| crystal | symmetry | case | method | remark | result | lab value |
|---|---|---|---|---|---|---|
| ordered Cd₀.₅Hg₀.₅S | No. 166 | - | r2SCAN+rVV10+SOC | - | near-Fermi-level density of states (DOS, window half-width ≈ 0.2 eV) 0.182 states/eV per atom; avg. Fermi velocity vF 3.854 10⁵ m/s | - |
| As₂GaIn₂N | No. 156 | - | PBE+D3(BJ) | - | formation energy per atom 0.16 eV per atom | - |
| AuCo₃ | No. 221 | - | PET-OMat-S (machine-learned potential) | - | formation energy per atom 0.15 eV per atom | - |
| ordered In₀.₅Ga₀.₅S₀.₅Se₀.₅ | No. 187 | -1% uniaxial strain along [1-100] | PBE+D3(BJ) | without LO-TO splitting | ω_max(Γ) 320 cm⁻¹ | - |
| ordered AlTe₀.₅Se₀.₅ | No. 123 | - | PET-MAD-S 1.6 (machine-learned potential) | - | cell volume per atom 20.9 Å^3/atom | - |
| MgAg2SiS4 | I-4 | - | DFT-PBEsol | - | cell volume per atom 21.0 Å^3/atom | - |
| ordered W₀.₅Mo₀.₅S₂ | No. 187 | +1.5% uniaxial strain along [0001], other dimensions held | PET-OMAD-S+D3(BJ) (machine-learned potential) | - | E_strained − E_unstrained 1.065 meV atom⁻¹; uniaxial stress σ (positive in tension) 1.335 GPa | - |
| Ga₂In₄LuY | No. 25 | +3% biaxial strain in the (001) plane | vdW-DF-C09 | - | near-Fermi-level density of states (DOS, window half-width ≈ 0.2 eV) 0.421 states/eV per atom; E_strained − E_unstrained 14.34 meV atom⁻¹; mean biaxial stress (tension positive) 3.174 GPa | - |
| wurtzite silicon carbide | - | started as wurtzite | PBE+D3 | - | c33 539.8 GPa; c44 153.8 GPa; total energy with respect to the P63mc structure 3.92 meV atom⁻¹; Hill-averaged Poisson ratio 0.166; theoretical Vickers hardness (Hv, empirical model) 28.35 GPa; vL (polycrystal) 12.10 km s⁻¹ | SiC (phase not stated): Poisson's ratio = 0.19 (ceramic, sintered), Vickers hardness = 2600 kgf/mm², or 25.5 GPa, longitudinal speed of sound = 13.06 km/s (approximate) |
| AuSbSn₂Te₅ | No. 156 | - | DFT-PBE | - | near-Fermi-level density of states (DOS, window half-width ≈ 0.2 eV) 0.613 states/eV per atom | - |
| cesium lithium chromate | No. 216 | - | DFT-PBE | - | effective mass of electrons 3.47 mₑ | - |
| AlSnTe₂ | No. 123 | - | DFT-r2SCAN | - | mass density 5.767 g/cm³; mean nearest-neighbour distance 3.051 angstrom; a 4.350 angstrom; lattice constant c 6.102 angstrom; avg. NN distance at the Al site (6 neighbors) 3.067 angstrom | - |
| NiPt₂Si₄Zr | No. 6 | +1.2% uniaxial strain along [001] | DFT-PBEsol | - | cell volume per atom 15.2 Å^3/atom | - |
| double perovskite Ba₂MoO₆Zn | - | - | DFT-r2SCAN | - | computed VBM–CBM gap 2.59 eV | - |
| layered α-lithium metaaluminate | - | - | DFT-PBE | - | effective mass of electrons 0.52 mₑ | - |
| elpasolite Cl₆Cs₂LuNa | No. 225 | - | HSE06@PBE | - | computed VBM–CBM gap 6.91 eV | - |
| Bi | P63/mmc | - | PBE+D3(BJ) | - | cell volume per atom 30.2 Å^3/atom | Bi (R-3m): volume = 35.39 Å³/atom (diffraction) |
| gallium antimonide | No. 186 | on the lattice of InSb | MACE-MPA-0 (machine-learned potential) | - | compression modulus 13 GPa | unstrained GaSb (F-43m): bulk modulus = 56.4 GPa (single crystal, 298 K, from single-crystal elastic constants) |
| LiO₃Zn₂ | No. 15 | - | DFT-PBEsol | - | cell volume per atom 9.1 Å^3/atom | - |
| ordered W₀.₅Mo₀.₅Co₃ | No. 187 | at 10 GPa | SCAN | - | magnetization M 0.36 μB per atom | - |
| BGeLiO₄ | No. 82 | +4.5% shear strain between [110] and [001] | HSE06@PBE | - | computed smallest direct gap 6.651 eV | - |
| CrN₂Zr | No. 123 | - | MS2 | - | formation energy per atom -1.23 eV per atom | - |
| GeMgO₄Zn | No. 74 | -2% uniaxial strain along [100] | MACE-MPA-0 (machine-learned potential) | - | E_strained − E_unstrained 2.722 meV atom⁻¹; uniaxial stress σ (positive in tension) -4.010 GPa | - |
| AlCsSeTe | No. 69 | +3% uniaxial strain along [010] | PBE0@PBE | - | computed smallest direct gap 3.780 eV | - |
| PdPtSi | No. 216 | - | DFT-PBEsol | - | formation energy per atom -0.66 eV per atom | - |
| GeIn₂O₇Sn | No. 8 | - | SevenNet-0 (machine-learned potential) | - | polycrystalline shear modulus in the Voigt-Reuss-Hill approximation 38.81 GPa; modulus of elasticity (Hill average) 102.8 GPa; Hill-averaged Poisson ratio 0.325; vL (polycrystal) 5.170 km s⁻¹; transverse sound velocity vt of the polycrystalline aggregate 2.633 km s⁻¹; Debye temperature from elastic wave velocities 361.3 K | - |
| ordered NbS₁.₅Se₀.₅ | - | ultrathin sheet | PET-OMAD-S (machine-learned potential) | - | mean 2D Young's modulus 64.82 N/m | - |
| KLiH2O2 | Pm | -1% biaxial strain in the (100) plane | HSE06@PBE | - | computed VBM–CBM gap 4.79 eV | - |
| Al4TeSe2S | P3m1 | +0.75% shear strain between [1-100] and [11-20] | DFT-HSE06 | - | computed VBM–CBM gap 1.14 eV | - |
| ordered Ga₀.₇₅In₀.₂₅N | No. 166 | at 20 GPa | DFT-r2SCAN | - | computed smallest direct gap 1.660 eV | Ga0.75In0.25N (alloy, P63mc): band gap = 2.55 eV (film, 105 nm, 295 K, optical transmission) |
| CHfN₂Ti₂ | No. 156 | +1% biaxial strain in the (0001) plane | SevenNet-l3i5 (machine-learned potential) | - | cell volume per atom 10.7 Å^3/atom | - |
| Ba₄MoO₁₆V₆ | No. 42 | - | PBE+U | - | cell volume per atom 20.4 Å^3/atom | - |